orthorhombic ordered In₀.₇₅Al₀.₁₂₅Ga₀.₁₂₅S in Amm2, No. 38 was studied in DFT-PBE, where its calculated minimum vertical band gap equals 1.136 eV.

trigonal ordered Hf₀.₅Ti₀.₅O in P321, No. 150 was studied in CHGNet 0.3.0 (machine-learned potential) (remark: without LO-TO splitting), where its ω_max(Γ) equals 427 1/cm.

Within DFT-PBEsol, tetragonal Hf₂Ni₂Sn in P4/mbm, No. 127 is found to have a density of states within about 0.2 eV of the Fermi energy of 0.428 states/eV per atom.

Within PET-MAD-S 1.6 (machine-learned potential), rhombohedral Ga₂BN₃ in R3, No. 146 is found to have a V/N of 9 A^3/atom.

Within PET-OMAD-S (machine-learned potential), rhombohedral Li₂TaAsO₆ in R3̄, No. 148 is found to have a V/N of 10 A^3/atom.

Ni2AlFe in P4/mmm was studied in revPBE, where its net magnetic moment μ equals 0.9 Bohr magnetons per atom.

InScO3 in R32 (+0.75% shear strain between [1-100] and [0001]) was studied in PET-OMat-S (machine-learned potential), where its E_strain equals 0.143 meV/atom and its shear stress τ equals 0.488 GPa.

A two-dimensional crystal of SnCdSe₂ (+0.75% uniaxial strain along a shortest lattice vector) was studied in MACE-MPA-0+D3(BJ) (machine-learned potential), where its E_strain equals 0.212 meV/atom and its in-plane uniaxial stress (+ tensile, − compressive) equals 0.159 N/m.

trigonal Ti₂Mo₂CN₃ in P3m1, No. 156 (-0.5% uniaxial strain along [0001]) was studied in DFT-PBE, where its cell length a equals 2.893 angstrom, its lattice parameter c equals 11.12 angstrom, its mass per unit volume equals 7.044 g/cm^3, its mean NN distance equals 2.157 angstrom, its shortest N nearest-neighbour distance equals 2.140 angstrom and its d_max from N to its first coordination shell equals 2.211 angstrom.

Within DFT-PBEsol, zincochromite (zinc chromite) (-2.4% biaxial strain in the (001) plane) (remark: not the ground state; without LO-TO splitting) is found to have an ω_max(Γ) of 679 1/cm. In the lab, unstrained ZnCr2O4 (cubic spinel, Fd-3m) shows a highest zone-centre phonon of 688 cm⁻¹ (single crystal, 300 K, Raman scattering).

monoclinic LaLuSe₃ in P2₁/m, No. 11 was studied in PBEsol+D3(BJ) (remark: doubtful: it relaxed to a cell whose proportions differ from the given one's by over 8%), where its CBM effective mass equals 0.57 mₑ.

defect chalcopyrite zinc gallium selenide (+2% biaxial strain in the (001) plane, other dimensions held) was studied in DFT-r2SCAN, where its hole eff. mass (directional harmonic avg.) equals 0.362 mₑ, its E_strain equals 4.918 meV/atom and its mean in-plane stress (negative in compression) equals 1.771 GPa.

CaEuTi2O6 in I-42m was studied in DFT (LDA), where its V/N equals 11 A^3/atom.

Within SevenNet-l3i5 (machine-learned potential), tetragonal Sr₂SbNbO₆ in P4/mmm, No. 123 is found to have a wavenumber of the lowest-lying optical phonon at the Brillouin zone centre (negative if imaginary) of -86.40 1/cm.

stishovite (SiO2) in P42/mnm (-1.2% uniaxial strain along [110]) was studied in DFT-PBEsol (remark: without LO-TO splitting), where its ω_max(Γ) equals 941 1/cm. When unstrained SiO2 (P42/mnm) is measured, the highest zone-centre phonon is 966.2 cm⁻¹ (Raman).

PbSi4Ge5 in I-4m2 was studied in DFT-PBE, where its E_form equals 0.1 eV/atom.